First-principles data

We ran r2SCAN+rVV10 on Li2InB2 (R-3m) and found that its volume is 13.4 Å3/atom.
When H3LiPd (Pm-3m, #221) is calculated with GGA-PBE, the volume is 8.6 Å3/atom.
When As2C2TiV3 (P3m1, #156) is calculated with r2SCAN meta-GGA, the volume is 12.1 Å3/atom.
When ordered NaCd0.5Zn0.5F3 (P2_1/c, #14) is calculated with r2SCAN meta-GGA, the volume is 12.4 Å3/atom.
We ran r2SCAN+rVV10 on O5Pb2Te (C2/c, #15) and found that its volume is 14.6 Å3/atom. When it is measured, the volume is 14.66 Å³/atom (diffraction).
We ran r2SCAN+rVV10 on AuC4Rb (Fmmm, #69) and found that its volume is 17.6 Å3/atom.
When Au2CdSe4 (P-4, #81) is calculated with r2SCAN+rVV10, the volume is 25.9 Å3/atom.
We ran r2SCAN+rVV10 on NiSeSi (Pca2_1, #29) and found that its volume is 15.2 Å3/atom.
We ran r2SCAN meta-GGA on CdZnS2 (I-42d) and found that its volume is 22.3 Å3/atom.
We ran r2SCAN meta-GGA on ErO3Sc (R-3, #148) and found that its volume is 12.8 Å3/atom.
When Ge2LaRh (Cmcm, #63) is calculated with r2SCAN meta-GGA, the volume is 20.7 Å3/atom.
We ran r2SCAN meta-GGA on OsSbTi5 (R3m, #160) and found that its volume is 16.7 Å3/atom.
We ran HSE06 hybrid DFT on BeTe3Zn2 (Imm2, #44) and found that its volume is 26.6 Å3/atom.
We ran r2SCAN+rVV10 on Cs3K2P3Th (C2/m, #12) and found that its volume is 40.4 Å3/atom.
When CaLaH5 (I41md) is calculated with r2SCAN meta-GGA, the volume is 11.9 Å3/atom.
When AcO2PrTe (P4/nmm, #129) is calculated with r2SCAN meta-GGA, the volume is 23.3 Å3/atom.
We ran HSE06+D3 on In2S4Zn (R3m, #160) and found that its volume is 22.1 Å3/atom. In the lab, it shows a volume of 22.90 Å³/atom (diffraction).
We ran vdW-DF3-opt2 on BrIZr (Pnma, #62) and found that its volume is 28.4 Å3/atom.
When LaO4P (P6_222, #180) is calculated with r2SCAN meta-GGA, the volume is 16.3 Å3/atom. Experiment gives LaO4P (P21/c) a volume of 12.79 Å³/atom (diffraction).
We ran HSE06 hybrid DFT on TlAlF4 (Cmcm) and found that its volume is 15.3 Å3/atom. Experimentally, TlAlF4 (P4/mmm) has a volume of 13.87 Å³/atom (diffraction).
When BeCN2 (Pc) is calculated with r2SCAN+rVV10, the volume is 8.8 Å3/atom.
We ran r2SCAN meta-GGA on CsO8Rb2Ta (I-42m, #121) and found that its volume is 17.7 Å3/atom.
We ran r2SCAN meta-GGA on As2Cu (Pa-3, #205) and found that its volume is 17.4 Å3/atom.
When BHfMo (Cmcm, #63) is calculated with r2SCAN meta-GGA, the volume is 13.7 Å3/atom.
When L12 ScPt3 (Pm-3m) is calculated with r2SCAN meta-GGA, the volume is 15.7 Å3/atom. In the lab, ScPt3 (Pm-3m) shows a volume of 15.45 Å³/atom (diffraction).
We ran r2SCAN+rVV10 on CaIn2Te4 (Cccm, #66) and found that its volume is 33.9 Å3/atom.
We ran r2SCAN+rVV10 on Na2Be3Al2F14 (P21) and found that its volume is 12.7 Å3/atom.
We ran r2SCAN meta-GGA on Hg2O12S3Zn2 (C2/c, #15) and found that its volume is 13.5 Å3/atom.
When F4NaSeTa (Pm, #6) is calculated with r2SCAN+rVV10, the volume is 17.6 Å3/atom.
We ran r2SCAN meta-GGA on Lu3Si3C2H (P-62m, #189) and found that its volume is 13.8 Å3/atom.
We ran r2SCAN meta-GGA on CaCd2Pt (Pnma, #62) and found that its volume is 22.4 Å3/atom.
When LaSb2Te (Cmcm, #63) is calculated with r2SCAN meta-GGA, the volume is 32.1 Å3/atom.